Simulation summary

[PET-OMAD-S+D3(BJ) (machine-learned potential)] Ga2TeS (space group P3m1), P3m1 order with 33% unlike pairs: V/N = 24 Å^3/atom
[HSE06] trigonal Ag1 Au1 In2 Ni1 (space group P3m1): electronic density of states near the Fermi level (within about 0.2 eV) = 0.339 states/eV per atom
[PBEsol] cubic Au1 N1 Ni3 (space group Pm-3m): calculated density = 11.91 g/cm3, average nearest-neighbour interatomic distance = 2.046 angstrom, cell parameter a = 3.779 angstrom, average of the 2 shortest interatomic distances from the Ni site = 1.890 angstrom
[r2SCAN] cubic antiperovskite Ca3GeO (space group Pm-3m): V/N = 21 Å^3/atom [expt.: volume = 21.14 Å³/atom (diffraction)]
[r2SCAN] orthorhombic Al1 Nb1 O6 Sn2 (space group Amm2): formation energy per atom = -2.3 eV per atom
[PBEsol] monoclinic Cd1 O3 Sr2 (space group C2/c): average high-frequency dielectric constant = 4.660, n_avg (long-wavelength limit, mean over directions) = 2.159
[PBEsol] orthorhombic In1 Rb1 Te1 (space group Cmcm), using the KInTe cell parameters: computed VBM–CBM gap = 0.0 eV
[r2SCAN+D3(BJ)] cubic Cs2 I6 Po1 (space group Fm-3m), +4.5% (110) biaxial strain, out-of-plane dimension fixed: strain energy per atom = 14.02 meV per atom, average in-plane stress (tensile positive) = 0.925 GPa
[r2SCAN+D4] Ag9Au (space group P4/m) (remark: doubtful: it includes the strain energy of another functional's geometry): formation energy per atom = 0.0 eV per atom
[HSE06+D3] rhombohedral ordered GaSe0.5S0.5 (space group R3m), R3m atomic arrangement with 33% mixed pairs: total energy with respect to the P2/m-ordered phase = 6.350 meV per atom
[r2SCAN] orthorhombic In5 Y3 (space group Cmmm): calculated density = 6.807 g/cm3, average nearest-neighbour interatomic distance = 3.217 angstrom, cell parameter a = 9.145 angstrom, b lattice parameter = 9.468 angstrom, cell parameter along the c axis = 4.738 angstrom, average of the 12 shortest interatomic distances from the Y site = 3.323 angstrom
[PBEsol] tetragonal Mo1 Pd9 Ta2 (space group P4/mmm), (001) in-plane biaxial strain of +1.2%: electronic density of states near the Fermi level (within about 0.4 eV) = 0.890 states/eV per atom, spin polarization ratio near the Fermi energy = 28.57 %, largest atomic spin magnetic moment = 2.217 μ_B, strain energy per atom = 3.460 meV per atom, average in-plane stress (tensile positive) = 3.092 GPa